| crystal | symmetry | case | experiment | theory | remark | result |
|---|---|---|---|---|---|---|
| zinc-blende BeSe | F-43m | at 5 GPa | - | AFQMC | - | atomic volume 16.1 Å³/atom |
| tetragonal ordered Sn₀.₅Ge₃.₅C | I-4m2 | +2% biaxial strain in the (100) plane | - | r²SCAN+D3(BJ) | doubtful | near-Fermi-level density of states (DOS, window half-width ≈ 0.2 eV) 0.176 states/eV per atom |
| MgAgCl3 | P-31m | +2.4% biaxial strain in the (11-20) plane | - | PBEsol | - | atomic volume 23.3 Å³/atom |
| cubic YAuAgIn | F-43m | - | - | PBEsol | - | θ_D from the mean sound velocity 201.3 K |
| trigonal BaMgAu₂In₂ | P-3m1 | - | - | PET-MAD-S 1.6 (machine-learned potential) | - | atomic volume 25.5 Å³/atom |
| orthorhombic SrLaIr | Cmcm | - | - | PBEsol | - | heat of formation -0.38 eV per atom |
| cubic Sr₃AsCl₃ | Pm-3m | - | - | PBEsol | - | heat of formation -2.07 eV per atom |
| monoclinic K₂CaCl₄ | C2/m | +1% biaxial strain in the (010) plane | - | r2SCAN | - | distance from potassium to the furthest atom in its first coordination sphere 3.641 Å; perpendicular strain ε_⊥ along the (010) normal -0.521 % |
| NiAgC4N4 | Cmcm | - | - | r²SCAN+rVV10 | - | heat of formation 0.50 eV per atom |
| tetragonal MnPt₂Ga | P4/mmm | - | - | SevenNet-0 (machine-learned potential) | not the ground state | atomic volume 15.1 Å³/atom |
| HfTiCu | P4/nmm | - | - | PBEsol | - | near-Fermi-level density of states (DOS, window half-width ≈ 0.2 eV) 0.612 states/eV per atom; polycrystalline shear modulus in the Voigt-Reuss-Hill approximation 59.25 GPa; polycrystalline Young's modulus (Hill) 154.8 GPa; elastic tensor component C11 213.5 GPa; elastic tensor component C12 78.25 GPa; elastic tensor component C13 108.6 GPa |
| Ta2NbN3 | Ima2 | - | - | revTPSS | - | near-Fermi-level density of states (DOS, window half-width ≈ 0.4 eV) 0.128 states/eV per atom |
| In2GaAs2Sb | P-3m1 | - | - | PET-MAD-S 1.6 (machine-learned potential) | - | heat of formation -0.05 eV per atom |
| monoclinic Mg₂CdSc₆In₃ | C2/m | +2.4% biaxial strain in the (100) plane, other dimensions held | - | r2SCAN | - | frequency of the lowest Γ-point optical mode (negative values denote imaginary frequencies) 55.05 cm-1 |
| rhombohedral KSr₂InBr₆ | R3 | - | - | MACE-MPA-0 (machine-learned potential) | - | atomic volume 40.2 Å³/atom |
| rhombohedral Ba₂IrCu | R3m | at 1 GPa | - | r2SCAN | - | near-Fermi-level density of states (DOS, window half-width ≈ 0.2 eV) 0.448 states/eV per atom; ⟨v_F⟩ 2.852 10⁵ m/s |
| Zn2GaAl | C2/m | at 16 GPa | - | r2SCAN | - | near-Fermi-level density of states (DOS, window half-width ≈ 0.2 eV) 0.262 states/eV per atom; ⟨v_F⟩ 14.47 10⁵ m/s |
| trigonal ZrMo₂SiC₄ | P3m1 | +1% biaxial strain in the (10-10) plane, other dimensions held | - | r2SCAN | - | mean nearest-neighbor separation 1.994 Å; shortest Si nearest-neighbour distance 1.872 Å; distance from silicon to the furthest atom in its first coordination sphere 2.058 Å |
| trigonal Li₂HfBr₆ | P-31m | - | - | rVV10 | - | atomic volume 26.7 Å³/atom |
| cubic In₃TaS₄ | I-43m | - | - | r2SCAN | - | heat of formation -0.69 eV per atom |
| Ga2TaAsO8 | Cmmm | - | - | SevenNet-l3i5 (machine-learned potential) | - | heat of formation -1.87 eV per atom |
| C54 TiSi₂ | Fddd | -1.2% uniaxial strain along [100] | unstrained TiSi2 (Fddd): band gap 0 eV (a metal, no gap) | HSE06 | - | theoretical E_g 0.00 eV |
| orthorhombic TaNb₂Cr₂Mo | Cmmm | +2.4% biaxial strain in the (010) plane, other dimensions held | - | TM | - | near-Fermi-level density of states (DOS, window half-width ≈ 0.2 eV) 0.862 states/eV per atom; strain-induced change in total energy 25.44 meV atom⁻¹; half-trace of the in-plane stress tensor (compression negative) 10.87 GPa |
| CuMg2GaS4 | I-4 | - | - | HSE06 | - | m_e* 0.25 m_0 |
| CdZn4STe4 | I-4 | - | - | r2SCAN | without LO-TO splitting | highest optical phonon frequency at Γ 277 cm-1 |
| HfWSn | I4/mmm | - | - | r²SCAN+SOC | - | near-Fermi-level density of states (DOS, window half-width ≈ 0.2 eV) 0.339 states/eV per atom |
| hexagonal CaAuAs | P-6m2 | +1.5% uniaxial strain along [1-100] | - | PBEsol | - | atomic volume 22.3 Å³/atom |
| LaHf2Ga2 | I4/mmm | - | - | PET-OMat-S (machine-learned potential) | without LO-TO splitting | highest optical phonon frequency at Γ 205 cm-1 |
| tetragonal Au₂Cu | I4/mmm | - | - | BEEF-vdW | - | atomic volume 16.6 Å³/atom |
| rhombohedral Ti₂WB₆ | R-3m | - | - | PET-OMat-S (machine-learned potential) | - | polycrystalline shear modulus in the Voigt-Reuss-Hill approximation 223.8 GPa; polycrystalline Young's modulus (Hill) 523.9 GPa; elastic tensor component C11 601.9 GPa; elastic tensor component C12 91.20 GPa; elastic tensor component C13 142.5 GPa; elastic tensor component C33 438.7 GPa |
| monoclinic ZrSn₂S₂Se₄ | C2/m | at 1 GPa | - | HSE06+D3(BJ) | - | atomic volume 23.0 Å³/atom |
| trigonal Ca₂YS₃ | P-3m1 | -1.5% uniaxial strain along [0001] | - | HSE06 | - | atomic volume 22.0 Å³/atom |